First-principles data

Calculations on La3PdZn3 (Imm2) with DFT-r2SCAN yield a Vzz at the Pd nucleus of 14.5 ×10²¹ V/m², a η of the EFG at Pd of 0.03, a modulus of the palladium nuclear quadrupole coupling e²Qq/h of 231 MHz and a Pd NQR frequency ν_NQR (highest line) of 69.2 MHz.

With DFT-r2SCAN, we obtain for PbAu₂S₄ (I4₁/a) a Vzz at the Au nucleus of 23.8 ×10²¹ V/m², a η of the EFG at Au of 0.27, a modulus of the gold nuclear quadrupole coupling e²Qq/h of 315 MHz and an Au NQR frequency ν_NQR (highest line) of 160 MHz.

Calculations on the 197Au Mössbauer parameters of CaAu₃In₂ (P6/mmm) with DFT-r2SCAN yield a nuclear quadrupole splitting of Au of 0.67 mm/s, a Vzz at the Au nucleus of 5.95 ×10²¹ V/m² and a η of the EFG at Au of 0.64.

With DFT-HSE06, we obtain for a F–F defect pair (F_O–F_O) in zircon-type ZrSiO₄ (remark: F_O–F_O(0) is lower with its parts further apart; the host may rearrange around F_O–F_O(0)) a metastable ε(+/0) − Ev of 4.59 eV and a metastable Ec − ε(+/0) of 1.88 eV.

Calculations on Zr₂Au₂In (P4/mbm) with DFT-r2SCAN yield a Vzz at the Au nucleus of -9.56 ×10²¹ V/m² and a η of the EFG at Au of 0.51.

With r²SCAN with HSE06 band edges, we obtain for S on N's site in Ba3ZnON2 (P4/mmm) (in the growth that favours it most) (remark: further charges may be stable) a formation energy for EF in the middle of the band gap of 1.26 eV.

Calculations on P on B's site in zinc-blende BP (F-43m) with DFT-HSE06 (remark: further charges may be stable) yield an ε(2+/+) − Ev of 1.11 eV and an Ec − ε(2+/+) of 0.85 eV.

Calculations on YMnCoB₂ (I4̄m2) with r²SCAN + SOC yield a local orbital moment on Mn for spin quantisation along the c axis of 0.018 Bohr magnetons and a Mn orbital moment for magnetization along the a axis of 0.010 Bohr magnetons.

Calculations on stannite Cu2ZnSiS4 (I-42m) with DFT-r2SCAN yield a powder d_eff of 1.44 pm/V, a largest nonlinear optical coefficient d with fundamental and second harmonic polarised in the same direction of 1.97 pm/V and a Miller coefficient of 0.007 pm/V.

With DFT-r2SCAN, we obtain for MgBeSe₂ (Cm) an RMS atomic displacement (Se, a axis, 298 K) of 0.095 Å, a Se rms displacement from equilibrium along b, ⟨u_b²⟩^(1/2), at 298 K of 0.097 Å and a √⟨u_c²⟩ of Se at 298 K of 0.092 Å.

Calculations on LiMnP₂O₇ (C2) with r²SCAN+U shifted to the HSE06 gap yield a direct absorption onset at α = 10 μm⁻¹ of 4.17 eV.

Calculations on interstitial N in Ca₃BN₃ (P4/mmm) with r²SCAN with HSE06 band edges yield an ε(-/3-) − Ev of 1.03 eV and an Ec − ε(-/3-) of 0.30 eV.

With DFT-r2SCAN, we obtain for Ba8MgGa2 (Imm2) a modulus of the gallium nuclear quadrupole coupling e²Qq/h of 12.3 MHz and a Ga NQR frequency ν_NQR (highest line) of 6.57 MHz.

With DFT-r2SCAN, we obtain for the 193Ir Mössbauer parameters of La₂CdIrO₆ (P2₁/c) a nuclear quadrupole splitting of Ir of -4.68 mm/s, a Vzz at the Ir nucleus of -30.3 ×10²¹ V/m² and a η of the EFG at Ir of 0.13.

With r²SCAN with HSE06 band edges, we obtain for Gd on Sr's site in Sr6ScAl(BO3)6 (R-3) (remark: 4f levels left out) an ε(+/0) − Ev of 5.69 eV, an Ec − ε(+/0) of 1.20 eV, an ε(0/-) − Ev of 5.84 eV and an Ec − ε(0/-) of 1.06 eV.

With r²SCAN with HSE06 band edges, we obtain for interstitial Pd in anatase (titania) (at the allowed chemical potentials that minimize its formation energy) a formation energy for EF in the middle of the band gap of 0.53 eV.

With DFT-r2SCAN, we obtain for CaLaZn (I4mm) an E above hull of 36 meV per atom, a DOS(EF) of 0.72 per eV per atom and an unenhanced Sommerfeld coefficient γ of 5.10 mJ/(mol K²).

With DFT-r2SCAN, we obtain for the 193Ir Mössbauer parameters of YIrAl₄ (Cmcm) a nuclear quadrupole splitting of Ir of 1.88 mm/s, a Vzz at the Ir nucleus of 11.8 ×10²¹ V/m² and a η of the EFG at Ir of 0.45.

Calculations on W on Nb's site in CuNb3O8 (P21/c) (site 4e at 0.25 0.75 0.42) with r²SCAN with HSE06 band edges (remark: further charges may be stable) yield a zero-phonon transition energy for hole capture by the q = 0 defect of 1.43 eV, a lattice reorganization energy λ (h⁺ capture, initial q = 0) of 0.22 eV, an average vibrational quantum for hole capture by a center of charge 0 of 72 meV, a vertical emission energy for radiative hole capture by the 0 state of 1.21 eV and a free-to-bound emission linewidth at 300 K (hole capture in charge state 0) of 0.31 eV.

With DFT-HSE06, we obtain for Co₄As₃S₅ (R3) a calculated band-gap energy of 0.4 eV.

Calculations on iron cobaltite (P4₁22) with r²SCAN+U yield an average QTAIM charge of Co of 1.44 e, an average QTAIM charge of Fe of 1.91 e and an average QTAIM charge of O of -1.20 e.

Calculations on the 189Os Mössbauer spectrum of SrFeOsO6 (P312) with DFT-r2SCAN yield an Os quadrupole coupling constant of -7.26 mm/s, a Vzz at the Os nucleus of -10.2 ×10²¹ V/m² and a η of the EFG at Os of 0.00.

Calculations on hole-type charge carriers in gamma-diindium triselenide with r²SCAN + SOC yield a maximum PF/τ at 300 K of 5.1 ×10¹⁰ W/(m K² s), a maximum PF/τ at 600 K of 10 ×10¹⁰ W/(m K² s) and a maximum PF/τ at 900 K of 12 ×10¹⁰ W/(m K² s).

Calculations on Sn₅Te₆ (R3̄m) with r²SCAN+rVV10 yield a position of the lowest plasmon resonance of 15.09 eV and a width of the hyperbolic region of 0.00 eV.

With DFT-r2SCAN, we obtain for FeRh₂Se₄ (C2/m) an asymptotic Curie temperature of -150 K.

With r²SCAN+rVV10, we obtain for AgCuSb₂Se₄ (C2) a one-dimensional rms displacement of Ag atoms at 0 K of 0.054 Å, a one-dimensional rms displacement of Cu atoms at 0 K of 0.056 Å, a one-dimensional rms displacement of Sb atoms at 0 K of 0.044 Å and a one-dimensional rms displacement of Se atoms at 0 K of 0.047 Å.

With r²SCAN + SOC, we obtain for zirconium diselenide (P6₃mc) (remark: The undoped crystal's own electrons and holes change the coefficient by 10 μV/K or more up to 10¹⁸ per cm³ at 600 K and up to 10¹⁹ at 900 K, and the second set's often at heavier doping and lower temperature too. Those values hang on the gap, and on giving electrons and holes the same relaxation time. r2SCAN usually makes a gap too narrow. HSE06 gives these bands a gap of 0.92 eV) an undoped Seebeck coefficient α at 300 K (scattering rate ∝ DOS) of 931 μV K⁻¹.

Calculations on Te on the Mo site in 2H-molybdenum ditelluride (P6₃/mmc) (at the allowed chemical potentials that minimize its formation energy) with r²SCAN+rVV10 with HSE06 band edges yield a formation energy for EF in the middle of the band gap of 2.95 eV.

Calculations on FeCo₄Ga (C2/m) with r²SCAN + SOC yield a MAE per unit volume of 1.04 MJ/m³, a magnetic anisotropy ΔE of 0.089 meV per magnetic atom, an anisotropy field Ba of 1.6 T, a magnetic hardness parameter of 0.69 and a theoretical maximum energy product of 552 kJ/m³.

With GW (G₀W₀@r²SCAN), we obtain for chalcopyrite silver gallium diselenide a calculated band-gap energy of 1.7 eV. In the lab, it shows a band gap of 1.79 eV (single crystal, 80 K, optical absorption edge).

Calculations on Ba₆CuAu (P3̄1c) with DFT-r2SCAN yield a η of the EFG at Ba of 0.49 and a Vzz at the Cu nucleus of 0.64 ×10²¹ V/m².

Calculations on IrGe₂ (Pnnm) with DFT-r2SCAN yield a Vzz at the Ir nucleus of -14.1 ×10²¹ V/m², a η of the EFG at Ir of 0.72, a modulus of the iridium nuclear quadrupole coupling e²Qq/h of 279 MHz and an Ir NQR frequency ν_NQR (highest line) of 151 MHz.